Calculated properties

At the PBEsol level, the titanium oxide TiO2 in #152 shows a volume of 19.7 Å3/atom. Experiment gives TiO2 (P42/mnm) a volume of 10.41 Å³/atom (diffraction).
At the r2SCAN level, Cs2SiCl5F in I4mm shows an alloy formation enthalpy from the Fm-3m parent compounds Cs2SiF6 and Cs2SiCl6 of 5.765 meV atom⁻¹.